{"formula": "VO", "sg": "R-3m", "case": "+1% uniaxial strain along [0001]", "xc": "PBE+U", "volume [Å³ per atom]": 11, "lab value": "unstrained VO (Fm-3m): volume 8.74 Å³/atom (diffraction)"}
{"formula": "GeSiO4", "sg": "Pmn21", "xc": "rigid-ion Morse (force field)", "volume [Å³ per atom]": 9}
{"formula": "theta-Al2O3", "case": "+1% uniaxial strain along [001]", "xc": "DFT-PBEsol", "volume [Å³ per atom]": 9, "lab value": "unstrained Al2O3 (C2/m): volume 9.37 Å³/atom (diffraction)"}
{"formula": "wurtzite InSb", "sg": "P63mc", "xc": "PBEsol+D3(BJ)", "volume [Å³ per atom]": 33, "lab value": "InSb (F-43m): volume 34.12 Å³/atom (diffraction)"}
{"formula": "ordered NiHf0.5Ti0.5O3", "sg": "R3, No. 146", "case": "-0.8% biaxial strain in the (0001) plane", "xc": "DFT-PBEsol", "volume [Å³ per atom]": 10}
{"formula": "PbGe", "sg": "F-43m", "xc": "TPSS", "volume [Å³ per atom]": 33}
{"formula": "SnGe2O6", "sg": "C222, No. 21", "xc": "MACE-MPA-0 (machine-learned potential)", "volume [Å³ per atom]": 19}
{"formula": "AlB2N3", "sg": "Cm, No. 8", "case": "+1.2% biaxial strain in the (001) plane", "xc": "DFT (LDA)", "volume [Å³ per atom]": 9}
{"formula": "CoPdGeSi", "sg": "Pm, No. 6", "xc": "PET-OMat-S (machine-learned potential)", "volume [Å³ per atom]": 14}
{"formula": "LiPO2", "sg": "P3m1, No. 156", "xc": "DFT (LDA)", "volume [Å³ per atom]": 12}
{"formula": "CSi7", "sg": "R3m, No. 160", "xc": "PET-OMat-S (machine-learned potential)", "volume [Å³ per atom]": 18}
{"formula": "HfSiC2", "sg": "P63mc, No. 186", "xc": "DFT-PBE", "volume [Å³ per atom]": 13}
{"formula": "tantalum oxide (Ta2O5)", "sg": "Cmmm, No. 65", "case": "-1.5% biaxial strain in the (001) plane", "xc": "DFT-PBE", "volume [Å³ per atom]": 14, "lab value": "unstrained Ta2O5 (Pmmm): volume 12.73 Å³/atom (diffraction)"}
{"formula": "RuO4", "sg": "C2/c", "case": "at 2 GPa", "xc": "r2SCAN+D3(BJ)", "volume [Å³ per atom]": 13}
{"formula": "fcc Pt", "xc": "DFT-PBE", "volume [Å³ per atom]": 16, "lab value": "volume 15.08 Å³/atom (diffraction)"}
{"formula": "Ba2SI2", "sg": "Ibam, No. 72", "xc": "DFT-PBE", "volume [Å³ per atom]": 46}